crystal & space group & system & experiment & theory & remark & result \\
\hline
LiRaAgAs$_{2}$ & I-4m2 & neutral antisite Ag on the Li sublattice, 25-atom supercell & - & MS-B86bl & doubtful: the average over energy may be far from the value at the Fermi level itself, and can even change the other way & electronic DOS in a window of about ±0.4 eV centered on the Fermi energy 0.239 states/eV per atom \\
Sr$_{3}$WO$_{6}$ & R-3 & Mo replacing W (site 1 of 2), substitution level 1/4 & - & HSE06 & - & calculated width of the largest electronic gap close to E$_{F}$ 4.172 eV; calculated E$_{gap}$ (HOMO-LUMO) 4.172 eV \\
(100) tetragonal Al2GaInP4 surface & I-42m & 13.9 Å thick film & - & r2SCAN+rVV10 & - & surface energy σ 1.38 J m-2 \\
RhAlCl6 & - & Pt substituting for Rh in a sheet, 1 in 4 & - & r2SCAN+rVV10 & - & electron affinity χ 5.26 eV \\
Cu$_{5}$SnAs & P4/mmm & Pb replacing As, substitution level 1/4 & - & LDA & - & electronic DOS in a window of about ±0.4 eV centered on the Fermi energy 0.297 states/eV per atom \\
FePd$_{6}$Cu$_{2}$ & Fmmm & - & - & r2SCAN & - & electronic DOS in a window of about ±0.4 eV centered on the Fermi energy 0.623 states/eV per atom; spin polarization P close to the Fermi level -29.77 %; highest spin moment of any atom 3.496 μ_B \\
MgHg$_{2}$ZnS$_{4}$ & R3m & - & - & PBEsol & - & effective mass of electrons 0.08 m_0 \\
ScHf3Pt2 & Pmc21 & (110) surface, 7.9 Å film & - & PBEsol & - & surface energy σ 2.13 J m-2 \\
SrBaCdPbTe4 & P-1 & - & - & LDA & doubtful: it includes the strain energy of another functional's geometry & formation energy -0.92 eV atom⁻¹ \\
LuSBr & Pmmn & As replacing S, substitution level 1/8 & - & r2SCAN+D3(BJ) & - & ΔE$_{sub}$ 3.59 eV \\
PdF$_{4}$ & Cmce & - & PdF4 (Fdd2): volume 12.57 Å³/atom (diffraction) & rVV10 & - & V/N 12.4 Å³ per atom \\
Ag4Cu & R-3m & - & - & HSE06 & doubtful: it includes the strain energy of another functional's geometry & formation energy 0.05 eV atom⁻¹ \\